Simulation summary

vdW-DF-cx run on ScMoO2 (R-3m), (11-20) surface, 6.0 Å film finished: electron affinity (EA) = 1.70 eV
TM run on rhombohedral Li2TiTeO6 (R3, #146), Ta_Ti, 1/4 substitution (remark: doubtful: it includes the strain energy of another functional's geometry) finished: substitution energy = 0.87 eV
DFT-PBEsol run on tetragonal W2Co (100) surface (I4/mcm, #140), t_film = 11.8 Å finished: near-Fermi-level density of states (DOS, window half-width ≈ 0.2 eV) = 0.980 states/eV per atom
vdW-DF-cx run on BaFe2H6, thin (10-11)-oriented layer, approximately 9 Å thick, indexed in the ordered unit cell, with F on the outermost H sites finished: net spin moment = 0.61 μB per atom
DFT-r2SCAN run on Fe3Ga (Pm-3n) finished: near-Fermi-level density of states (DOS, window half-width ≈ 0.4 eV) = 0.572 states/eV per atom, spin polarisation near the Fermi level = -33.26 %, largest local spin magnetic moment μ_spin = 2.737 μ_B [expt.: Fe3Ga (Fm-3m): ordered moment = 2.5 μB (for Fe)]
MACE-MPA-0 (machine-learned potential) run on orthorhombic La2Lu4IrTe2 (Amm2, #38) finished: G_Hill = 24.20 GPa, Hill Young's modulus EH = 64.03 GPa, maximum phonon frequency at Γ (simulation cell) = 128.4 cm⁻¹, ν_VRH = 0.323, longitudinal sound speed in the polycrystalline material = 3.124 km s⁻¹, speed of sound (shear waves, polycrystal) = 1.598 km s⁻¹
DFT-r2SCAN run on MnCoFe6Ni16 (Cmmm) finished: near-Fermi-level density of states (DOS, window half-width ≈ 0.4 eV) = 0.658 states/eV per atom, spin polarisation near the Fermi level = -58.00 %, largest local spin magnetic moment μ_spin = 3.528 μ_B, E_mix (ref. MnFe3Ni8 and CoFe3Ni8, both Fmmm) = 1.899 meV atom⁻¹
DFT-r2SCAN run on Sc2Fe3Cu (P63/mmc), (10-10) surface, 12.5 Å film finished: average distance from each atom to its closest neighbor = 2.561 angstrom, slab thickness between the outermost nuclei = 11.42 angstrom, shortest interatomic contact = 2.343 angstrom
DFT-HSE06 run on Ba2RhAgN (P4/mmm), P substituting for N, 1 in 6 finished: near-Fermi-level density of states (DOS, window half-width ≈ 0.4 eV) = 0.354 states/eV per atom
PBEsol+D3 run on tetragonal Rb4OBr2 (100) surface (I4/mmm, #139), t_film = 13.5 Å finished: calculated lowest direct band-gap energy E_dir = 0.648 eV
DFT-HSE06 run on Nb8Ni3Pt (C2/m) finished: formation enthalpy = -0.18 eV/atom
DFT-PBEsol run on cubic Ti2CrIr (110) surface (Fm-3m, #225), t_film = 8.6 Å finished: calculated energy gap = 0.00 eV
DFT-PBEsol run on MgCd2S3, thin (10-10)-oriented layer, approx. thickness: 10 Å, orientation: {211} (parent cubic basis), substitution: Mn for outermost Cd finished: ionization potential = 4.99 eV
DFT-PBEsol run on tetragonal Sc2Ir5B2Si (P4/mbm, #127), V_Sc^{×}, pure-element reservoirs, 40-atom supercell finished: E_form = 4.21 eV
DFT-HSE06 run on orthorhombic IrCuB (010) surface (Fdd2, #43), t_film = 9.9 Å finished: calculated energy gap = 0.00 eV
HISS run on Mo4Ni3 (Cmmm), Cr substituting for Mo (15-fold site), 1 in 16 finished: spin polarisation near the Fermi level = 29.48 %, cell spin magnetic moment = 13.02 μ_B, largest local spin magnetic moment μ_spin = 3.536 μ_B
DFT-PBEsol run on In7PAs4Sb2 (R3m), neutral In vacancy (site 1 of 7), 42-atom cell (remark: doubtful: it relaxed to a cell whose proportions differ from the given one's by over 8%) finished: cell spin magnetic moment = 0.735 μ_B, largest local spin magnetic moment μ_spin = 0.119 μ_B
DFT-r2SCAN run on TiMo6Al (C2/m), neutral O interstitial, 24-atom cell finished: displacement d_max of the most displaced host atom = 0.382 angstrom
DFT-r2SCAN run on tetragonal NbRh2Zn (I4/mmm, #139), Rh_Nb^{×}, pure-element reservoirs, 32-atom supercell finished: E_form = 1.48 eV
DFT-PBEsol run on Ca2IrB (R3m), neutral Ir vacancy, 28-atom cell, from the pure elements finished: E_form = 2.34 eV
r2SCANh run on H2CuSeO5 (P-1) (remark: doubtful) finished: calculated max. energy gap near EF = 2.773 eV
DFT-PBEsol run on BaIr2 (P4332), Cu substituting for Ir, 1 in 16 finished: near-Fermi-level density of states (DOS, window half-width ≈ 0.4 eV) = 0.619 states/eV per atom
r2SCAN+rVV10 run on orthorhombic Sc3NiCu2 (Cmmm, #65) finished: formation enthalpy = -0.35 eV/atom
r2SCAN+D4 run on rhombohedral RbZn2BO3Br2 (R32, #155), Cl_Br, 1/8 substitution finished: substitution energy = -0.33 eV